Calculated properties

[the Hubbard-I limit (on PBEsol, with multiplets scaled to measurement)] Sm2Os2Al (Immm): unoccupied 4f state energy measured from the Fermi energy = 1.39 eV, rare-earth valence (Hubbard-I) = 3